Ga2 P1 Sb1 [P-4m2], using the Ga2AsSb cell parameters; DFT-PBEsol (remark: without LO-TO splitting); top zone-centre optical mode: 298 cm⁻¹
hexagonal diamond Si [P63/mmc], (10-10)-plane biaxial strain: +1%; DFT (LDA) (remark: without LO-TO splitting); top zone-centre optical mode: 509 cm⁻¹; vs experiment: unstrained Si (4-layer polytype, P63/mmc): highest zone-centre phonon 516 cm⁻¹ (powder, Raman at room temperature)
TiCoCuAl [Pmmm]; MACE-MPA-0 (machine-learned potential) (remark: without LO-TO splitting); top zone-centre optical mode: 336 cm⁻¹
MgCdCl4 (magnesium cadmium chloride), two-dimensional (2D) nanosheet, ΔL/L0 = +4% along the in-plane direction orthogonal to a shortest lattice vector, other dimensions clamped; PET-OMAD-S+D3(BJ) (machine-learned potential) (remark: without LO-TO splitting); top zone-centre optical mode: 319 cm⁻¹
cubic SrTiO3; DFT-r2SCAN (remark: without LO-TO splitting); top zone-centre optical mode: 545 cm⁻¹; vs experiment: highest zone-centre phonon 544 cm⁻¹ (cubic perovskite, single crystal, 300 K, infrared ellipsometry)
Pb2ZrSnO6 (lead zirconium tin oxide) [Amm2]; MACE-MPA-0 (machine-learned potential) (remark: without LO-TO splitting); top zone-centre optical mode: 664 cm⁻¹
HfS2 (hafnium sulfide), two-dimensional (2D) nanosheet; DFT-PBE (remark: without LO-TO splitting); top zone-centre optical mode: 316 cm⁻¹
La2CoNiTe6 [R-3]; MACE-MPA-0 (machine-learned potential) (remark: without LO-TO splitting); top zone-centre optical mode: 162 cm⁻¹
intermetallic Fe2CoPt2 [I4mm]; PET-OMat-S (machine-learned potential) (remark: without LO-TO splitting); top zone-centre optical mode: 238 cm⁻¹
HgZnSeTe [Pmm2]; DFT-PBEsol (remark: without LO-TO splitting); top zone-centre optical mode: 185 cm⁻¹
WC-type WN, -0.8% [1-100] uniaxial strain; DFT (LDA) (remark: without LO-TO splitting); top zone-centre optical mode: 509 cm⁻¹
BaSr2Zr3O9 (barium strontium zirconium oxide) [P4/mmm]; rigid-ion Morse (force field) (remark: without LO-TO splitting); top zone-centre optical mode: 879 cm⁻¹
Ta2S5 (tantalum sulfide) [Pmmn]; MACE-MPA-0 (machine-learned potential) (remark: doubtful: it relaxed to a cell whose proportions differ from the given one's by over 8%; without LO-TO splitting); top zone-centre optical mode: 498 cm⁻¹
AlSb [F-43m]; PET-MAD-S 1.6+D3(BJ) (machine-learned potential) (remark: without LO-TO splitting); top zone-centre optical mode: 311 cm⁻¹; vs experiment: highest zone-centre phonon 319 cm⁻¹ (infrared reststrahlen reflectivity)
2H-WSe2; r2SCAN+D3(BJ)-ATM (remark: without LO-TO splitting); top zone-centre optical mode: 310 cm⁻¹; vs experiment: highest zone-centre phonon 310 cm⁻¹ (resonant Raman scattering)
rock-salt HfN [Fm-3m], on the lattice of ScN; DFT (LDA) (remark: without LO-TO splitting); top zone-centre optical mode: 537 cm⁻¹
LiZnC12 (lithium zinc carbide) [P6/mmm]; GFN1-xTB (tight binding) (remark: without LO-TO splitting); top zone-centre optical mode: 1431 cm⁻¹
intermetallic KAg4In6 [P-6m2]; DFT (LDA) (remark: without LO-TO splitting); top zone-centre optical mode: 168 cm⁻¹
SnO2 (tin oxide) [P6222], using the TiO2 cell parameters; DFT-PBEsol (remark: without LO-TO splitting); top zone-centre optical mode: 934 cm⁻¹; vs experiment: unstrained SnO2 (rutile, P42/mnm): highest zone-centre phonon 776 cm⁻¹ (single crystal, B2g, Raman)
Ge1 O4 Sn1 [P2/c], (100)-plane biaxial strain: -1.2%; DFT-r2SCAN (remark: without LO-TO splitting); top zone-centre optical mode: 803 cm⁻¹
ScHfCu2 [P4/mmm], -0.5% uniaxial strain along [100]; MACE-MPA-0 (machine-learned potential) (remark: without LO-TO splitting); top zone-centre optical mode: 163 cm⁻¹
MgCd2ZnO4 (magnesium cadmium zinc oxide) [Pm]; DFT-PBEsol (remark: without LO-TO splitting); top zone-centre optical mode: 552 cm⁻¹
Al2 N1 P1 [Pmc21]; PBE+D4 (remark: without LO-TO splitting); top zone-centre optical mode: 668 cm⁻¹
GaAlSb2 (gallium aluminum antimonide) [P-4m2], +2% [110] uniaxial strain; DFT-PBE (remark: without LO-TO splitting); top zone-centre optical mode: 311 cm⁻¹